DFT results

Crystal  Space group  Functional  Volume [Å³/atom]  measured
AgPtSbS3  P212121  r²SCAN+rVV10  21.2  -
strontium lutetium oxide SrLu2O4  Pnma, orthorhombic  r2SCAN meta-GGA  14.0  -
zirconium cadmium oxide Zr3CdO  Cmcm, orthorhombic  r2SCAN meta-GGA  18.2  -
AsInSe  Pnma, orthorhombic  vdW-DF-cx  25.8  -
intermetallic Na2Pt3Al9  Cmcm, orthorhombic  r2SCAN meta-GGA  16.8  -
barium palladium tin arsenide BaPd2SnAs  P21/m, monoclinic  r2SCAN meta-GGA  22.6  -
B3 SeSr  -  r²SCAN+rVV10  41.0  SeSr (Fm-3m): volume = 30.23 Å³/atom (diffraction)
chromium gallium carbide Cr3GaC2  P63/mmc, hexagonal  r2SCAN meta-GGA  10.9  -
stannite Cu2S4SiZn  I-42m, tetragonal  HSE06 hybrid DFT  18.3  Cu2S4SiZn (Pmn21): volume = 18.26 Å³/atom (296 K, diffraction)
TlGaSe2  I4/mcm  r²SCAN+rVV10  25.8  volume = 26.01 Å³/atom (diffraction)
Sm11Ni4In9  Cmmm  r2SCAN meta-GGA  24.8  -
GeSb3Zr5  P63/mcm, hexagonal  DFT (PBEsol)  20.6  -